## double perovskite Ba2MgWO6 (space group Fm-3m)
DFT-HSE06 results
calculated band-gap energy: 4.42 eV

## sursassite (Mn2Al3Si3O14H3)
PBE+U results
K_0: 125 GPa

## InKSe2 (space group C2/c)
DFT-r2SCAN results
unit cell dimension a: 11.546 Å
lattice parameter b: 11.551 Å
unit-cell parameter c: 15.736 Å
β: 100.53 °

## rock-salt BaO (space group Fm-3m)
vdW-DF-cx results
ΔE_f: -2.70 eV/atom
lab value: formation enthalpy = -556.7 kJ/mol

## trigonal Bi2Mg3
vdW-DF3-opt2 results
unit cell dimension a: 4.672 Å
unit-cell parameter c: 7.417 Å
lab value: a = 4.68 Å (α hP5)

## CuSO4 (space group Pnma), on the r2SCAN+rVV10 structure
DFT-HSE06 results
remark: on the structure from r²SCAN+rVV10, of the electrons alone, at long wavelengths
optical index n: 1.74
birefringence δ: 0.0201
lab value: refractive index = 1.7 (hydrocyanite, orthorhombic)

## β-UO3
HSE06+D3 results
remark: it relaxed far from the starting structure
volume per atom: 14.2 Å³ per atom
lab value: UO3 (Pm-3m): volume = 17.82 Å³/atom (diffraction)

## scheelite SrWO4 (space group I41/a)
AM05 results
volume per atom: 14.7 Å³ per atom